Calculated properties

Pd2EuSi2 (I4/mmm) by PW91 -> total magnetic moment per atom 1.36 μB per atom
MoNb3O8 (Cmmm), biaxially strained by -2% in the (100) plane by PBEsol -> total magnetic moment per atom 0.08 μB per atom
2H-BaCoO3 (P63/mmc), -1% biaxial strain in the (0001) plane by PBE+rVV10L -> total magnetic moment per atom 0.20 μB per atom
NiPtCo2 (Cmmm), ε = -2.25% along [001], all other strain components zero by PBEsol -> total magnetic moment per atom 1.09 μB per atom
ordered MoVS3.5Se0.5 (P3m1) by PBE+D3(BJ) -> total magnetic moment per atom 0.14 μB per atom
rutile CrO2 (P42/mnm), +1.5% uniaxial strain along [001] by PBEsol -> total magnetic moment per atom 0.67 μB per atom [measured: unstrained CrO2 (P42/mnm): saturation moment per atom 0.667 μB (0 K)]
Ba2TiRuO6 (P4/mmm), +1% biaxial strain in the (100) plane by HSE06 (remark: doubtful) -> total magnetic moment per atom 0.01 μB per atom
spinel Ga2CuO4 by PBE -> total magnetic moment per atom 0.14 μB per atom
ordered Hf0.5Ti0.5MoO4 (P2/m), uniaxially strained by +1.5% along [001] by r2SCAN+D3(BJ) -> total magnetic moment per atom 0.33 μB per atom
LiCrOS (P3m1) by PBEsol (remark: not the ground state) -> total magnetic moment per atom 0.75 μB per atom
VNiAs (F-43m), on the lattice of VNiSb by PBEsol -> total magnetic moment per atom 0.67 μB per atom
V2GdLaO6 (P4/mmm) by HSEsol (remark: not the ground state; doubtful) -> total magnetic moment per atom 1.10 μB per atom
NiHgF4 (P2_1/c) by r²SCAN -> total magnetic moment per atom 0.00 μB per atom
SnCrLa3O8 (Cmcm) by r²SCAN -> total magnetic moment per atom 0.08 μB per atom
Co2LaBaO6 (P4/mmm), FM ordering by PBE (remark: doubtful) -> total magnetic moment per atom 0.44 μB per atom [measured: Ba0.5La0.5CoO3 (P4/mmm): saturation moment per atom 0.3 μB (5 K, SQUID magnetometry)]
MnSnSr2O6 (P-3m1) by PBE0 (remark: not the ground state) -> total magnetic moment per atom 0.30 μB per atom